DFT results

Calculations on Mn5Co4Ni (P4/mmm) with PBEsol yield a net magnetic moment of 2.1 μB/atom. Calculations on nickel disilicide (Fm-3m) with RPBE yield a density of states within about 0.2 eV of the Fermi level of 0.291 states/eV per atom and a mean Fermi velocity of 6.714 10⁵ m/s. With HSE06, we obtain for DyNiSb (F-43m) a largest spin moment on one atom of 5.029 μB. With LDA, we obtain for CdI2-type iron dibromide (P-3m1) a density of states within about 0.2 eV of the Fermi level of 1.261 states/eV per atom, a mean Fermi velocity of 0.828 10⁵ m/s, a spin polarisation near the Fermi level of -100 % and a largest spin moment on one atom of 3.330 μB. In the lab, it shows an ordered moment of 4.4 μB (CdI2-type, for Fe). With PBEsol, we obtain for YNiC2 (Amm2) ((001)-plane biaxial strain: -1%) a volume of 12 Å³/atom. With rev-vdW-DF2, we obtain for NbWSTe3 (P3m1) a formation energy of -0.4 eV/atom. Calculations on CdSiAsI (P3m1) with SevenNet-l3i5 (machine-learned potential) (remark: doubtful: it includes the strain energy of another functional's geometry) yield a formation energy of 0.3 eV/atom. With SCAN, we obtain for corundum-type diindium trioxide (R-3c) (remark: doubtful: it includes the strain energy of another functional's geometry) an energy relative to the Ia-3 structure of 20.01 meV/atom.